DFT results

[r2SCAN meta-GGA] Pb3ZrNb2O9 in P4/mmm, +2% biaxial strain in the (001) plane: volume = 14 Å³ per atom
[PET-OMAD-S (machine-learned potential)] ordered Al0.25Ga0.75N in Pm, #6: volume = 11 Å³ per atom
[Tersoff (force field)] R8 Ge in R-3, -1.5% biaxial strain in the (11-20) plane: volume = 20 Å³ per atom [experiment: unstrained Ge (Fd-3m): volume = 22.64 Å³/atom (298 K, diffraction)]
[DFT (PBEsol)] Ga3PtY in I-4m2, #119: volume = 18 Å³ per atom
[GFN1-xTB (tight binding)] Co3NiSi4 in R3, #146, ε_[0001] = +1.2%, uniaxial: volume = 12 Å³ per atom
[DFT (PBEsol)] perovskite CrInO3 (remark: not the ground state): volume = 10 Å³ per atom
[DFT (PBEsol)] PbHgZn6S8 in P3m1: volume = 21 Å³ per atom
[DFT (PBEsol)] Sr2NbTiO6 in P4/mmm, -0.5% biaxial strain in the (001) plane: volume = 12 Å³ per atom
[DFT-LDA] rock-salt lead(II) telluride in Fm-3m, #225: volume = 33 Å³ per atom [experiment: volume = 33.36 Å³/atom (120 K, diffraction)]
[DFT-LDA] Al2BGaP4 in Pmm2, #25: volume = 18 Å³ per atom
[PET-OMat-S (machine-learned potential)] Mn2NdSi2 in I4/mmm, #139, ε_[001] = +1%, uniaxial: volume = 17 Å³ per atom [experiment: unstrained Mn2NdSi2 (I4/mmm): volume = 17.17 Å³/atom (diffraction)]
[DFT (PBE)] Co4RuSi10 in R-3m, #166, ε_[0001] = +1.5%, uniaxial: volume = 13 Å³ per atom
[PBE+D4] antimony oxysulfide in P4/nmm, #129: volume = 20 Å³ per atom [experiment: Sb2OS2 (P-1): volume = 22.01 Å³/atom (diffraction)]
[RPBE] La3Si2 in P4/mbm, #127, pressure: 3 GPa: volume = 27 Å³ per atom
[PET-OMAD-S (machine-learned potential)] NbO5Ta in Pmm2, #25, ε_[001] = -3%, uniaxial (remark: doubtful): volume = 14 Å³ per atom
[DFT (PBE)] Ag3Al2Ni3 in Pmm2, #25, -2% (001) biaxial strain: volume = 14 Å³ per atom
[DFT (PBEsol)] cubic perovskite yttrium orthoaluminate: volume = 10 Å³ per atom [experiment: YAlO3 (P63/mmc): volume = 12.34 Å³/atom (diffraction)]
[DFT (PBEsol)] Al in Fm-3m, at 8 GPa: volume = 15 Å³ per atom [experiment: Al (Fm-3m) at ambient pressure: volume = 16.41 Å³/atom (diffraction)]
[DFT (PBEsol)] potassium hexabromoselenate in Fm-3m, #225: volume = 31 Å³ per atom [experiment: volume = 30.91 Å³/atom (diffraction)]
[PET-OMat-S (machine-learned potential)] Co2RhRu in Cmmm, #65, -0.8% (001) biaxial strain: volume = 12 Å³ per atom
[DFT (PBE)] rock-salt scandium mononitride: volume = 11 Å³ per atom [experiment: volume = 10.94 Å³/atom (diffraction)]
[DFT (PBE)] ordered In1.5Ga0.5S3 in R3, #146: volume = 22 Å³ per atom
[vdW-DF2] C3NZr4 in R-3m, #166: volume = 14 Å³ per atom
[SevenNet-0 (machine-learned potential)] Ge3MoSi3W2 in Cm, #8, ε_[001] = -1.5%, uniaxial: volume = 14 Å³ per atom